Computed values

Task: estimate the HSE06 result for Sc$_5$SeS$_4$ in Immm.
Answer: density of states within about 0.2 eV of the Fermi energy 0.437 states/eV per atom

Q: What does r2SCAN+D3(BJ) give for AlSeCl in Pmmn (at 0.5 GPa)?
A: The calculated E$_g$^dir is 1.845 eV.

Task: estimate the r2SCAN result for α-V2O5 in Pmmn (+3% shear strain between [001] and [010]).
Answer: conduction-band effective mass 2.76 m_0

Q: What does r2SCAN give for RbLiPbF$_6$ in P312?
A: The atomic volume is 17 Å3/atom.

Task: estimate the PET-OMat-S (machine-learned potential) result for Ag4In3Sb in Cmmm.
Answer: atomic volume 24 Å3/atom

Task: estimate the PBEsol result for Pd7Li3 in C2/m.
Answer: density ρ 9.178 g/cc, average nearest-neighbor distance 2.656 Å, a 13.71 Å, unit cell dimension b 3.840 Å, c 5.351 Å and conventional unit cell angle β 100.5 deg

In the lab, unstrained BiAlO3 (R3c) shows a = 5.375, c = 13.391 Å (powder). In the lab, unstrained BiAlO3 (perovskite, R3c) shows a density of 8.201 g/cm³ (from unit-cell volume).
Q: What does HSE06 give for rhombohedral BiAlO$_3$ (+1% biaxial strain in the (10-10) plane)?
A: The c is 13.49 Å, the density ρ is 8.379 g/cc, the average nearest-neighbor distance is 1.943 Å, the shortest Bi–neighbor distance in the first coordination shell is 2.243 Å, the distance from Bi to its farthest first-shell neighbor is 2.612 Å and the strain perpendicular to the (10$\bar{1}$0) plane is -0.555 %.

Task: estimate the r2SCAN result for Ca$_2$WInO$_6$ in Fm$\bar{3}$m (at 2 GPa) (remark: doubtful: the average over energy may be far from the value at the Fermi level itself, and can even change the other way).
Answer: density of states within about 0.2 eV of the Fermi energy 0.723 states/eV per atom

Task: estimate the r2SCAN result for HfNbCGe in P$\bar{3}$m1 (-2.4% biaxial strain in the (11-20) plane).
Answer: density of states within about 0.2 eV of the Fermi energy 0.369 states/eV per atom, energy difference ΔE with respect to the unstrained lattice 18.27 meV atom⁻¹ and average in-plane stress (tensile positive) -8.202 GPa

Q: What does HSE06 give for B2 TiRu in Pm$\bar{3}$m (-1.5% uniaxial strain along [111])?
A: The density of states within about 0.2 eV of the Fermi energy is 0.156 states/eV per atom, the average band velocity magnitude at E$_F$ is 8.950 10⁵ m/s, the energy difference ΔE with respect to the unstrained lattice is 3.318 meV atom⁻¹ and the σ (uniaxial, tension positive) is -4.667 GPa.

Q: What does RS-DDH give for LaYbH$_2$O$_4$ in Pm (-1.6% biaxial strain in the (100) plane) (remark: 4f levels left out)?
A: The calculated VBM–CBM gap is 6.3 eV.

Q: What does r2SCAN give for Co$_2$Cu$_3$In$_5$ in P3m1 (at 12 GPa)?
A: The a is 2.952 Å, the c is 20.90 Å, the density ρ is 9.293 g/cc, the average nearest-neighbor distance is 2.586 Å, the shortest Cu–neighbor distance in the first coordination shell is 2.398 Å and the distance from Cu to its farthest first-shell neighbor is 2.652 Å.